Computed values

Crystal & Symmetry & expt. & Theory & Remark & B/G & Speed of longitudinal sound waves [km s⁻¹] & Transverse wave speed c$_T$ [km s⁻¹] & Debye-averaged speed of sound [km s⁻¹] & Debye temperature (Θ$_D$) [K] & Minimum lattice thermal conductivity [W/(m K)] \\
\hline
tetragonal Mg$_2$NiIr$_3$Si$_4$ & P$\bar{4}$m2 & - & r2SCAN & metallic, and in good metals electrons carry most of the heat & 3.20 & 5.24 & 2.46 & 2.77 & 334 & 0.92 \\
tetragonal La$_5$IrS$_4$ & I4/mmm & - & r2SCAN+rVV10 & metallic, and in good metals electrons carry most of the heat & 2.06 & 4.56 & 2.48 & 2.76 & 279 & 0.61 \\
orthorhombic MoNi$_2$Rh & Pnma & - & r2SCAN & metallic, and in good metals electrons carry most of the heat & 2.75 & 6.11 & 3.02 & 3.39 & 436 & 1.3 \\
tetragonal Pd$_7$InSb$_2$ & I4/mmm & - & r2SCAN & metallic, and in good metals electrons carry most of the heat & 3.35 & 4.40 & 2.03 & 2.29 & 261 & 0.69 \\
Rb3K2TlF6 & C2/m & - & r2SCAN & - & 2.22 & 3.52 & 1.87 & 2.08 & 225 & 0.53 \\
rock-salt caesium bromide & Fm$\bar{3}$m & CsBr (CsCl structure, Pm-3m): longitudinal speed of sound = 2.464 km/s (polycrystal, derived from elastic constants and density, VRH average), transverse speed of sound = 1.393 km/s (polycrystal, derived from elastic constants and density, VRH average); CsBr (Pm-3m): Debye temperature = 148.8 K (from elastic constants, elastic constants at 4.2 K) & r2SCAN+rVV10 & - & 2.50 & 2.38 & 1.22 & 1.36 & 112 & 0.21 \\
Nb3TeI7 & P63mc & - & r2SCAN+rVV10 & - & 1.58 & 2.92 & 1.71 & 1.90 & 177 & 0.35 \\
monoclinic AgRhF$_5$ & C2/c & - & r2SCAN & - & 2.76 & 3.11 & 1.54 & 1.73 & 214 & 0.59 \\